Calculated properties

formula	symmetry	method	volume [Å³/atom]	measured
LaAs	Pm-3m	r²SCAN+rVV10	25.9	LaAs (Fm-3m): volume 29.09 Å³/atom (diffraction)
Be4ZnO5	I-4	DFT (r2SCAN)	7.7	-
Co8TeO32S7	Cmm2	r²SCAN+U	11.5	-
W4GaMg2CuO16	P2/c	hybrid DFT (HSE06)	10.9	-